At the HSE06 level, CsAlGeO4 (Pna21, No. 33) shows a calculated bandgap energy of 5.75 eV.
According to PBEsol, the La3Mg3Ni2Ag (30-31) surface (P-62m, No. 189) (spin polarisation off) has a work function of 3.17 eV.
At the r2SCAN level, V2O5·3H2O (P1, No. 1) shows a G of 16 GPa and a Young's modulus of 41 GPa.
According to r2SCAN, the Ni3Ga3Ge2 (10-14) surface (R3m, No. 160) (spin polarisation off) has a surface energy per unit area of 1.10 J m⁻².
At the r2SCAN level, the full-Heusler Co2ZrSn (110) surface (remark: on (110), next to Co and Zr) shows an adsorption energy ΔE_ads of NH3 dissociated into neighboring fragments, calculated with r2SCAN of -1.38 eV.
At the r²SCAN+U level, W2O5 (P2/m, No. 10) shows a magnetic moment per atom of 0.00 Bohr magnetons per atom.
According to PBEsol, Cs2RuRh3Sb4 (C222, No. 21) has a D_calc of 7.13 g/cm³, a decomposition energy ΔE_d (compound minus competing phases) of 23 meV/atom and a N(E_F) of 0.25 per eV per atom.
At the r2SCAN level, SbB4As3O16 (P-4, No. 81) shows a bulk modulus of 53 GPa.
According to RPBE, the NiIn3 (105) surface (I4/mmm, No. 139) (spin polarisation off) has a work function of 3.84 eV.
According to r2SCAN, Na3Ni2O6 (C2/m, No. 12) has a heat of formation of -1.19 eV atom⁻¹.
According to r²SCAN+rVV10, PbLaBi4OSe8 (Cm, No. 8) has an average volume per atom of 27.7 Å3/atom.
At the r²SCAN+rVV10 level, Cd4ZnBe3S8 (P-4) shows a magnetic moment per atom of 0.00 Bohr magnetons per atom.
At the DD-r²SCANH with spin-orbit coupling level, Li4BaCa2Si2N6 (C2/m, No. 12) shows a calculated bandgap energy of 3.86 eV.
At the r²SCAN+rVV10 level, the (10-12) surface of Ca15Mg6Sb4As2S12 (P3) shows a surface energy per unit area of 0.64 J m⁻².
At the r2SCAN level, Ti4SiN2 (Cmcm, No. 63) shows a bulk modulus of 206 GPa.
At the diffusion Monte Carlo on cohesion (with LDA's fixed nodes, against r²SCAN+rVV10) level, ScSbO3 (R-3, No. 148) shows a diffusion Monte Carlo correction to the cohesive energy of -0.19 eV atom⁻¹.
According to HSE06, MgGeN2 (I-42d, No. 122) has a calculated smallest direct band-gap energy E_g,dir of 4.00 eV. In the lab, MgGeN2 (Pna21) shows a band gap of 4.28 eV (film, optical transmittance).
At the RPBE level, the W2B (001) surface (I4/mcm, No. 140) (slab: large) shows a DFT-RPBE adsorption energy E_ads of H of -0.71 eV.
At the r2SCAN level, AgInGeS4 (Pnma, No. 62) shows a D_calc of 4.53 g/cm³, a decomposition energy ΔE_d (compound minus competing phases) of 62 meV/atom and a cohesion energy of 3.44 eV atom⁻¹.
At the r²SCAN+rVV10 level, NbSe2 (P-62c) shows a barrier height for layer gliding of 0.23 meV/Å^2 and an energy barrier for interlayer sliding at the more resistant gap if two exist of 0.23 meV/Å^2.
At the r2SCAN level, Sr2CoTaO6 (P63/mmc, No. 194) shows a G of 93 GPa and a Young's modulus of 236 GPa.
According to r²SCAN+rVV10, BeGa2O4 (R-3, No. 148) has a magnetic moment per atom of 0.00 Bohr magnetons per atom.
At the r2SCAN level, TiNiCu (I4mm, No. 107) shows a heat of formation of -0.31 eV atom⁻¹.
At the r²SCAN+rVV10 level, MnSbF9 (P-3, No. 147) shows a G of 17 GPa and a Young's modulus of 40 GPa.
According to r²SCAN+rVV10, K12(AsO5)(AsO4)3 (P1) has a heat of formation of -1.83 eV atom⁻¹.
According to r²SCAN+rVV10, CaCuBi (P63/mmc, No. 194) has a D_calc of 7.10 g/cm³, a decomposition energy ΔE_d (compound minus competing phases) of 53 meV/atom, a cohesion energy of 3.54 eV atom⁻¹ and a N(E_F) of 0.03 per eV per atom.
According to r2SCAN, the (112) surface of Fe5Ga2Si (I4/mmm) has a surface energy per unit area of 1.69 J m⁻².
According to r²SCAN+rVV10, Cs4ZnSe4 (P21/m, No. 11) has a heat of formation of -1.14 eV atom⁻¹.
At the r²SCAN+U+rVV10 level, paramelaconite (Cu4O3) shows a heat of formation of -0.70 eV atom⁻¹.
At the r²SCAN+U level, Mn4V2O9 (P-3c1, No. 165) shows a heat of formation of -2.21 eV atom⁻¹.
At the r2SCAN level, NaLi2Sc4W3Mo2Co2 (P4/mmm) shows a G of 37 GPa and a Young's modulus of 92 GPa.
According to r2SCAN, Li4Ba6Mg2NF17 (Cmmm, No. 65) has a D_calc of 5.17 g/cm³, a decomposition energy ΔE_d (compound minus competing phases) of 35 meV/atom and a cohesion energy of 4.99 eV atom⁻¹.